With PBEsol, we obtain for rhombohedral Al2C3Zr5 (space group R-3m) (uniaxial strain ∥ [0001]: -0.8%) an average strain perpendicular to the loading direction of 0.160 %.

With MACE-MPA-0 (machine-learned potential), we obtain for monoclinic Cu5Pt (space group C2/m) (remark: without LO-TO splitting) a top zone-centre optical mode of 227 1/cm.

Calculations on monoclinic CoFe4Ni (space group Pm) with LDA yield a total magnetic moment per atom of 2.01 μB per atom.

With PET-MAD-S 1.6 (machine-learned potential), we obtain for InGa2P3 (space group Imm2) (-1% biaxial strain in the (001) plane) an energy difference ΔE with respect to the unstrained lattice of 1.538 meV per atom and a mean in-plane stress σ∥ (positive = tensile) of -1.142 GPa.

With HSE06, we obtain for monoclinic AlGaIn2N4 (space group Pm) a calculated direct band gap of 1.972 eV.

With LDA, we obtain for Ba2LaSbS6 (space group Fm-3m) a cell volume per atom of 26.5 Å³ per atom.

With PBE, we obtain for monoclinic AlN6Sc5 (space group C2/m) (uniaxial strain ∥ [100]: -1%) a cell volume per atom of 10.9 Å³ per atom.

With PBE, we obtain for monoclinic HfS8Sn2Zr (space group C2/m) (uniaxial strain ∥ [010]: -0.5%) a directionally averaged hole effective mass (harmonic mean) of 0.724 m0, an energy difference ΔE with respect to the unstrained lattice of 0.139 meV per atom and a σ_uniaxial (tensile > 0) of -0.315 GPa.

Calculations on trigonal N4Nb2TaTi (space group P3m1) (ε_biax = -3% in the (0001) plane) with r2SCAN+D3(BJ) yield a cell volume per atom of 9.8 Å³ per atom.

Calculations on orthorhombic Pb3Si5 (space group Pmm2) (uniaxial strain ∥ [100]: +0.5%) with r2SCAN yield a first-shell Si bond distance (max.) of 2.665 Å and an average strain perpendicular to the loading direction of -0.145 %.

With PBEsol, we obtain for monoclinic MnPd (space group C2/m) (P = 3 GPa) a cell length a of 4.555 Å, a unit-cell edge length b of 2.876 Å, a c-axis lattice parameter of 4.413 Å, a ρ of 9.733 g cm⁻³, an average nearest-neighbor distance ⟨dNN⟩ of 2.634 Å and a shortest Pd–neighbor distance in the first coordination shell of 2.634 Å.

Calculations on tetragonal CoCu2In (space group P4mm) with PBEsol yield a cell volume per atom of 13.2 Å³ per atom.

In the lab, MgO (Fm-3m) shows a band gap of 7.7 eV (rock salt). Calculations on rock-salt MgO with PBE0@PBE yield a calculated energy band gap of 7.32 eV.

Calculations on tetragonal F2SZr (space group P4/mmm) with PBEsol yield a G_Hill of 42.88 GPa, a Hill-averaged Young's modulus of 111.8 GPa, an elastic stiffness c11 of 232.3 GPa, an elastic stiffness c12 of 11.07 GPa and an elastic stiffness c13 of 14.49 GPa.

Experimentally, LaGaO3 (Pnma) at ambient pressure has a band gap of 4.4 eV. Calculations on LaGaO3 (space group Pm-3m) (at 2 GPa) with HSE06@PBE yield a calculated energy band gap of 5.07 eV.

With MACE-MPA-0 (machine-learned potential), we obtain for cubic Cs2H6InTi (space group Fm-3m) a lowest optical-branch frequency at the BZ center (negative for an imaginary mode) of 55.63 1/cm.